| Crystal | Space group | System | observed | Functional | Remark | Result |
|---|---|---|---|---|---|---|
| face-centered cubic Ag | - | - | volume = 16.87 Å³/atom (diffraction) | r2SCAN | - | atomic volume 17 Å3/atom |
| MgZnTe2 | P-4m2 | -4.5% biaxial strain in the (001) plane, other dimensions held | - | PBEsol | - | E_strain 41.96 meV/atom; average in-plane stress (tensile positive) -5.108 GPa |
| CuAu-ordered GaAlN2 | - | (001)-plane biaxial strain: +1% | - | PBEsol | doubtful | strain component in the direction normal to (001) -1.093 % |
| CaAl2Si2-type BaMg2As2 | - | - | - | PET-OMAD-S (machine-learned potential) | - | atomic volume 27 Å3/atom |